[r²SCAN+rVV10] SnZrTe₃ (#62), Mössbauer hyperfine parameters of 119Sn: Sn isomer shift relative to CaSnO₃ or SnO₂ = 3.26 mm/s, quadrupole splitting ΔEQ of Sn = 0.64 mm/s, principal EFG component Vzz at the Sn site = -7.18 ×10²¹ V/m², asymmetry parameter η of the Sn EFG tensor = 0.67
[DFT-r2SCAN] Sn₂Ni₂Ba₂N (#12): orbital-resolved DOS at EF for Ba 5d (eV⁻¹ per Ba atom) = 0.34, orbital-resolved DOS at EF for Ni 3d (eV⁻¹ per Ni atom) = 0.47, orbital-resolved DOS at EF for Sn 5s (eV⁻¹ per Sn atom) = 0.023, orbital-resolved DOS at EF for Sn 5p (eV⁻¹ per Sn atom) = 0.43, orbital-resolved DOS at EF for N 2p (eV⁻¹ per N atom) = 0.28
[DFT-r2SCAN] W₂Y₂Ge₂C (#12): average interband contribution to Im(ε) in the 800–2500 nm range = 25
[r²SCAN+U] MoSrO₃ (#11): net magnetization = 0.00 μ_B/atom
[DFT-r2SCAN] Pd₂Mg₅Y (#71): maximum ρλ over the transport axes = 15.0 ×10⁻¹⁶ Ω m²
[r²SCAN+rVV10] Sn₆AuSe₃S₂ (#12), Mössbauer hyperfine parameters of 119Sn: average isomer shift relative to CaSnO₃ or SnO₂ = 3.28 mm/s
[r²SCAN+rVV10] SnHgK₂Te₂Se₂ (#42): valence-band separation Ev1 − Ev2 = 0.20 eV
[DFT-r2SCAN] InAg₃Ba₂ (#8): orbital-resolved DOS at EF for Ba 5d (eV⁻¹ per Ba atom) = 0.57, orbital-resolved DOS at EF for Ag 4d (eV⁻¹ per Ag atom) = 0.030, orbital-resolved DOS at EF for In 5s (eV⁻¹ per In atom) = 0.031, orbital-resolved DOS at EF for In 5p (eV⁻¹ per In atom) = 1.07
[r²SCAN+rVV10] Ba4AgZn (P4/mmm): formation energy = -0.15 eV atom⁻¹
[r²SCAN+U] praseodymium iron garnet (Fe₅Pr₃O₁₂): cell volume per atom = 12.8 Å³ per atom; vs lab value: volume = 12.59 Å³/atom (298 K, diffraction)
[DFT-r2SCAN] CuLaSrSi₃ (#69): electronic density of states at the Fermi level N(EF) = 0.41 per eV per atom
[DFT-r2SCAN] IrPdCuS₄ (#74): principal EFG component Vzz at the Cu site = -0.90 ×10²¹ V/m², asymmetry parameter η of the Cu EFG tensor = 0.74, absolute value of the nuclear quadrupole coupling constant of copper = 4.80 MHz, frequency of the uppermost Cu NQR line = 2.61 MHz
[DFT-r2SCAN] Sc2Cu2Si3 (Cmcm): elastic tensor component C44 = 87.8 GPa, elastic tensor component C55 = 100 GPa, elastic tensor component C66 = 75.9 GPa
[DFT-r2SCAN] Na₃OsO₆H₂ (#11): avg. spin mag. moment per Os (own + induced) = 1 μB
[r²SCAN+U+rVV10] Fe2O(CO3)2 (C2/c): Weiss temperature θW = -781 K
[r²SCAN+rVV10] Fr2TlBr4 (I4/mmm): calculated band-gap energy = 0.00 eV
[r²SCAN+rVV10] wurtzite HgS: formation energy = -0.20 eV atom⁻¹; vs lab value: HgS (phase not stated): formation enthalpy = -58.16 kJ/mol, or -0.3014 eV/atom (298 K)
[r²SCAN+U] FeBa₂TeO₆ (#12): avg. spin mag. moment per Fe (own + induced) = 4 μB
[r²SCAN+rVV10] C₁₄H₁₂MnN₂O₆ (#14): average Bader volume of N = 15.8 Å3, average Bader volume of H = 5.4 Å3, average Bader volume of Mn = 9.7 Å3, average Bader volume of C = 10.0 Å3, average Bader volume of O = 15.7 Å3
[r²SCAN+U+rVV10] TiPb₂KBr₈ (#2): hole effective density of states (Nv) at 300 K = 3.5e+20 cm^-3, ΔE to next VB (same spin) = 0.52 eV, energy spacing ΔE between the α- and β-spin valence-band tops = 0.58 eV
[r²SCAN + spin-orbit coupling] AcBr₂F (#160): spin-splitting energy ΔE (VB) = 0.00 meV, CB spin splitting = 0.00 meV
[DFT-r2SCAN] Zn₅PtY₆ (#65): average interband contribution to Im(ε) in the 800–2500 nm range = 27
[DFT-r2SCAN] Pd₅La₂Ge (#107): spectral reflectance R(λ) at 450 nm = 43 %, spectral reflectance R(λ) at 550 nm = 51 %, spectral reflectance R(λ) at 633 nm = 51 %, spectral reflectance R(λ) at 650 nm = 52 %
[r²SCAN+rVV10] Rb2CeCu3Te5 (C2/m): formation energy = -0.82 eV atom⁻¹
[DFT-r2SCAN] La2AgAl3 (P63/mmc): cell volume per atom = 22.4 Å³ per atom
[DFT-r2SCAN] V2Fe3Rh3 (Pmmm): cell volume per atom = 13.1 Å³ per atom
[DFT-r2SCAN] Li2CuSn (F-43m): average interband contribution to Im(ε) in the 800–2500 nm range = 7.3
[DFT-r2SCAN] ZnRu₂La₄ (#166): principal EFG component Vzz at the Ru site = -12.2 ×10²¹ V/m², asymmetry parameter η of the Ru EFG tensor = 0.00, absolute value of the nuclear quadrupole coupling constant of ruthenium = 136 MHz, frequency of the uppermost Ru NQR line = 40.7 MHz, principal EFG component Vzz at the Zn site = -10.2 ×10²¹ V/m², asymmetry parameter η of the Zn EFG tensor = 0.00
[DFT-r2SCAN] AgGa3Al6 (Cmc21): abs. cross section per particle volume (small sphere in water, 400–700 nm) = 4.4 μm²/μm³, abs. cross section per particle volume (small sphere in water, 700–1350 nm) = 1.1 μm²/μm³
[r²SCAN+rVV10] BiSnBa₂P (#11): bulk modulus K = 28 GPa
[r²SCAN+rVV10] Ac₂YCs₃S₆ (#12): E_hull = 16 meV per atom, cohesion energy = 4.91 eV atom⁻¹, density = 4.82 g/cm^3, ΔEf with SOC = -2.172 eV atom⁻¹
[DFT-HSE06] K3Cu3As2 (R-3m): calculated Eg^dir = 2.05 eV, calculated electronic band gap Eg with SOC included = 2.02 eV